[vdW-DF-cx] Bi3S4 [R-3m], (0001) plane strained biaxially by -0.8%: electronic DOS in a window of about ±0.2 eV centered on the Fermi energy = 0.337 states/eV per atom
[HSE06+D3(BJ)] AuGaSTe [R3m], fixed InGaSTe cell: computed bandgap energy = 0.00 eV
[vdW-DF] Pb2ZrO4 [I4/mmm]: effective mass of electrons = 0.42 m_0
[GW (G0W0 from PBE)] niningerite (MgS): computed direct gap E_g,dir = 5.055 eV
[vdW-DF3-opt2] Cr2C [I4/mcm], fixed Cr2B cell: computed bandgap energy = 0.00 eV
[DFT-HSE06] Cu2CdO4 [I4_1/a] (remark: doubtful: two programs disagree under PBEsol): computed bandgap energy = 1.72 eV
[DFT (LDA)] Mo4Al [I4/m] (remark: doubtful: it includes the strain energy of another functional's geometry): enthalpy of formation = -0.10 eV atom⁻¹
[DFT-r2SCAN] ScPt2Zn [P4/mmm]: electronic DOS in a window of about ±0.2 eV centered on the Fermi energy = 0.260 states/eV per atom
[DFT-HSE06] FeCo3Ni3 [P63/m], -2.4% biaxial strain in the (0001) plane: electronic DOS in a window of about ±0.4 eV centered on the Fermi energy = 0.327 states/eV per atom, near-E_F spin polarization = -37.07 %, largest on-site spin moment = 3.194 Bohr magnetons
[DFT-HSE06] Na2HgSnSe4 [I-42m]: computed bandgap energy = 2.10 eV
[DFT-HSE06] Rb3AlF6 [I4/mmm], fixed Cs3AlF6 cell: computed direct gap E_g,dir = 6.951 eV
[DFT-HSE06] BaSc2FeO6 [R-3]: computed bandgap energy = 2.93 eV
[DFT-r2SCAN] Ag2SnGeSi2P6 [P1], P1 site ordering, fraction of unlike pairs = 71%: electronic DOS in a window of about ±0.4 eV centered on the Fermi energy = 0.091 states/eV per atom
[MACE-MPA-0 (machine-learned potential)] NbSeS [P3m1] (remark: doubtful: it includes the strain energy of another functional's geometry): E − E(P-3m1 order, 25% unlike pairs) = 0.417 meV atom⁻¹
[MS-PBEl] WMoCo3Al3 [Pmm2]: total magnetic moment per atom = 0.64 μB/atom
[DFT-HSE06] MnGeO2 [Cmc2_1], +2% (010) biaxial strain, out-of-plane dimension fixed: computed direct gap E_g,dir = 2.687 eV, largest on-site spin moment = 4.486 Bohr magnetons
[DFT-r2SCAN] SiCl3 [R-3]: computed direct gap E_g,dir = 5.826 eV
[GW (G0W0 from PBE)] SnAsS3 [C2/m]: computed direct gap E_g,dir = 2.116 eV, median photon energy of the optical transitions = 4.584 eV
[DFT-PBEsol] TiWPt2Al4 [Pmm2], (001) plane strained biaxially by -1%: cell volume per atom = 14.9 Å³ per atom
[DFT-HSE06] CN [Pnnm]: a = 3.916 angstrom, length of lattice vector b = 5.263 angstrom, c-axis lattice parameter = 2.360 angstrom, calculated density = 3.554 g/cc, mean distance to the closest neighbouring atom = 1.424 angstrom [measured: a = 3.935 Å (single crystal, synchrotron single-crystal XRD, on the paper's own axes)]
[DD-RSH-CAM] C10Br8N2 [P2_1/c], 2 GPa: computed direct gap E_g,dir = 4.418 eV
[mBEEF] DyCuOSe [P4/nmm]: electronic DOS in a window of about ±0.2 eV centered on the Fermi energy = 0.822 states/eV per atom, near-E_F spin polarization = -85.09 %, largest on-site spin moment = 4.575 Bohr magnetons
[GW (G0W0 from r2SCAN)] K2TeBrCl5 [I4mm], -1.2% uniaxial strain parallel to [100]: computed direct gap E_g,dir = 4.293 eV
[DFT-r2SCAN] CeBiTe [P4/nmm]: electronic DOS in a window of about ±0.2 eV centered on the Fermi energy = 1.741 states/eV per atom, near-E_F spin polarization = 95.94 %, largest on-site spin moment = 0.945 Bohr magnetons
[DFT-r2SCAN] CaTiBr6 [R-3]: computed bandgap energy = 1.71 eV
[GW (G0W0 from r2SCAN)] SnZnS2 [P6_3mc], fixed SnZnSe2 cell: computed direct gap E_g,dir = 2.159 eV
[optB86b-vdW] Ni2Se3 [R-3], -1.5% (0001) biaxial strain, out-of-plane dimension fixed: electronic DOS in a window of about ±0.2 eV centered on the Fermi energy = 0.604 states/eV per atom
[DFT-r2SCAN] Cs2CrBr6 [Fm-3m], +2% uniaxial strain along [110]: calculated density = 4.268 g/cc, mean distance to the closest neighbouring atom = 2.786 angstrom, shortest Cr–neighbor distance in the first coordination shell = 2.495 angstrom, first-shell Cr bond distance (max.) = 2.505 angstrom, average transverse strain = -0.675 %
[PET-OMat-S (machine-learned potential)] Co2Cu5Ni5 [C2/m], (001) plane strained biaxially by -0.75%: cell volume per atom = 11.1 Å³ per atom
[MEAM (force field)] Ag7Cu [R-3m], (0001) plane strained biaxially by -3%: E(ε) − E(0) = 20.72 meV atom⁻¹, mean in-plane normal stress in the tension-positive convention = -7.421 GPa
[DFT-r2SCAN] CoNi7Si2Ge2 [Pm], (010) plane strained biaxially by -2%: a = 4.964 angstrom, length of lattice vector b = 3.773 angstrom, c-axis lattice parameter = 6.960 angstrom, calculated density = 8.550 g/cc, mean distance to the closest neighbouring atom = 2.307 angstrom, shortest Ge–neighbor distance in the first coordination shell = 2.298 angstrom
[HISS] SnWS3Se [R3m]: computed bandgap energy = 0.46 eV